At the Stillinger-Weber (force field) level, Cd2Zn5S6Se (R3m, no. 160) shows a volume per atom of 21.5 Å3/atom.
According to r2SCAN+SOC, yttrium metaborate (YB3O6) (Ibam, no. 72) (-2.4% biaxial strain in the (100) plane) has a volume per atom of 9.5 Å3/atom.
At the PBEsol level, ordered Rb0.5Na0.5LiO (Pmn21, no. 31) shows a cell length a of 3.438 angstrom, a lattice constant b of 6.105 angstrom, a length of lattice vector c of 8.974 angstrom, a D_calc of 2.721 g/cm3, a mean nearest-neighbor separation of 2.102 angstrom and a minimum first-shell coordination distance d_min of Na of 2.258 angstrom.
At the PBEsol level, Ba3Ti2PbO9 (Cmmm) shows a calculated energy gap of 1.52 eV.
According to PBE, IrCoNiSi6 (I4mm) (at 6 GPa) has an average DOS within approximately ±0.2 eV of the Fermi level of 0.295 states/eV per atom.
According to MACE-MPA-0 (machine-learned potential), VGeSi (P4mm, no. 99) has a volume per atom of 13.7 Å3/atom.
According to LDA, InBAl2As4 (Pm, no. 6) (-2.4% uniaxial strain along [100], other dimensions held) has a total energy per atom referenced to zero strain of 5.257 meV/atom and a σ (uniaxial, tension positive) of -3.261 GPa.
According to PBEsol, WTiO4 (Cmmm) (at 2.5 GPa) has an average DOS within approximately ±0.2 eV of the Fermi level of 0.578 states/eV per atom.
At the AM05 level, NiCu7In4 (P-3m1) shows an average DOS within approximately ±0.4 eV of the Fermi level of 0.263 states/eV per atom.
At the r2SCAN+SOC level, SrNiOTe (Cmcm) (at 2 GPa) shows a calculated energy gap of 0.00 eV.
At the PBEsol level, HfMoN2 (Pnnm, no. 58) (-0.5% uniaxial strain along [010]) shows a volume per atom of 10.7 Å3/atom.
According to PBEsol, simple cubic antimony (at 1 GPa) has an average DOS within approximately ±0.2 eV of the Fermi level of 0.460 states/eV per atom and a mean magnitude of the group velocity on the Fermi surface of 16.36 10⁵ m/s.
At the rev-vdW-DF2 level, SnPtS4 (P2/m, no. 10) shows an enthalpy of formation of -0.52 eV per atom.
At the PBEsol level, ZnSe (R3m) (+1% biaxial strain in the (0001) plane) shows a cell length a of 4.024 angstrom, a length of lattice vector c of 58.31 angstrom, a D_calc of 5.276 g/cm3, a mean nearest-neighbor separation of 2.446 angstrom, a minimum first-shell coordination distance d_min of Se of 2.443 angstrom and a longest Se–X distance (X = first-shell neighbor) of 2.456 angstrom. Experiment gives unstrained ZnSe (F-43m) a density of 5.27 g/cm³ (Irtran 4).
At the PBE+D3(BJ) level, titanium(IV) sulfide (TiS2) (P-3m1, no. 164) (+2% biaxial strain in the (0001) plane) shows a mean magnitude of the group velocity on the Fermi surface of 2.903 10⁵ m/s, a total energy per atom referenced to zero strain of 6.798 meV/atom and a mean in-plane stress σ_∥ (positive = tensile) of 3.216 GPa.
At the PBEsol level, TaNi3GeSi3 (Pm, no. 6) (+0.75% biaxial strain in the (001) plane) shows a volume per atom of 13.3 Å3/atom.
According to GW (G₀W₀@PBE), ZrPtGe (F-43m, no. 216) (at 2 GPa) has a calculated energy gap of 1.69 eV.
According to LDA, BaSnZr2O6 (Pmm2) (-3.6% biaxial strain in the (010) plane) has a calculated lowest direct band-gap energy E_dir of 2.839 eV.
According to PBEsol, ordered In0.5Ga0.5As (P3m1, no. 156) has a D_calc of 5.455 g/cm3, a mean nearest-neighbor separation of 2.503 angstrom, a cell length a of 4.142 angstrom, a length of lattice vector c of 6.850 angstrom and a mean distance d_avg of the 4 nearest atoms from the As site of 2.549 angstrom.
According to PET-OMat-S (machine-learned potential), niobium mononitride (NbN) (Fm-3m, no. 225) (on the lattice of ZrN) has a longitudinal sound speed in the polycrystalline material of 6.272 km s⁻¹, a S-wave velocity of the polycrystalline material of 3.132 km s⁻¹ and a Debye characteristic temperature from elastic data of 455.2 K. Experimentally, unstrained NbN (Fm-3m) has a Debye temperature of 363 K (calorimetric, heat capacity). Experimentally, unstrained NbN (hexagonal epsilon-NbN, P63/mmc) has a longitudinal speed of sound of 8.77 km/s (ceramic, 300 K, ultrasonic interferometry) and a transverse speed of sound of 4.91 km/s (ceramic, 300 K, ultrasonic interferometry).
According to r2SCAN, La3GeN3O2 (Fmm2) has a cell length a of 9.707 angstrom, a lattice constant b of 11.47 angstrom, a length of lattice vector c of 9.551 angstrom, a D_calc of 7.038 g/cm3 and a mean nearest-neighbor separation of 2.143 angstrom.
According to LDA, LaTe3 (Cmcm) has an average DOS within approximately ±0.2 eV of the Fermi level of 0.252 states/eV per atom.
At the PET-OMAD-S (machine-learned potential) level, Ti2MoRu3Si3 (Amm2) shows a Hill shear modulus of 91.07 GPa, an E_Hill of 239.5 GPa, an isotropic Poisson ratio (VRH) of 0.315, a longitudinal sound speed in the polycrystalline material of 6.625 km s⁻¹, a S-wave velocity of the polycrystalline material of 3.445 km s⁻¹ and a Debye characteristic temperature from elastic data of 477.1 K.
At the PBEsol level, YTaO4 (P-4m2) shows a D_calc of 8.225 g/cm3, a mean nearest-neighbor separation of 2.094 angstrom, a cell length a of 3.553 angstrom and a mean distance d_avg of the 4 nearest atoms from the Y site of 2.170 angstrom. In the lab, YTaO4 (phase not stated) shows a density of 7.5 g/cm³ (Nb-activated phosphor).